HfPt2Ag (P4/mmm); HSE; volume: 17 Å³/atom
Ga$_{5}$P$_{4}$As (R3m); HSE; volume: 21 Å³/atom
Hf2V3Ni (R-3m); r²SCAN; volume: 16 Å³/atom
WNb (Pmm2); PET-OMAD-S (machine-learned potential); volume: 17 Å³/atom
Ta$_{2}$TiCN$_{2}$ (P$\bar{3}$m1); r²SCAN; volume: 10 Å³/atom
BaZn4GeSi2 (P4/mmm); SG4; volume: 19 Å³/atom
In$_{2}$BP$_{3}$ (I$\bar{4}$m2), under biaxial strain of -3.6% in the (001) plane; PET-OMAD-S (machine-learned potential); volume: 19 Å³/atom
TaV$_{2}$ (P$\bar{3}$m1); TM; volume: 15 Å³/atom; vs measured: TaV2 (Fd-3m): volume = 15.29 Å³/atom (diffraction)
MgSiO3 post-perovskite (Cmcm); r²SCAN; volume: 8 Å³/atom; vs measured: MgSiO3 (Pbca): volume = 10.42 Å³/atom (diffraction)
Pb$_{4}$Se$_{2}$STe (Cm), uniaxial [001] strain of -1%; HSE; volume: 30 Å³/atom
Ge$_{2}$STe$_{3}$ (Cm), under biaxial strain of -0.8% in the (001) plane; r²SCAN+D3(BJ); volume: 33 Å³/atom
cristobalite-like GeSe$_{2}$ (I$\bar{4}$2d); WC; volume: 27 Å³/atom
MgCaCs$_{2}$I$_{2}$Br$_{4}$ (I4/mmm); MACE-MPA-0+D3(BJ) (machine-learned potential); volume: 37 Å³/atom
Sr$_{3}$BaC$_{8}$ (C2); r²SCAN; volume: 20 Å³/atom
Be$_{2}$SeS (Cmmm); TM; volume: 16 Å³/atom
CuTa$_{2}$CS$_{2}$ (P3m1); HSE; volume: 15 Å³/atom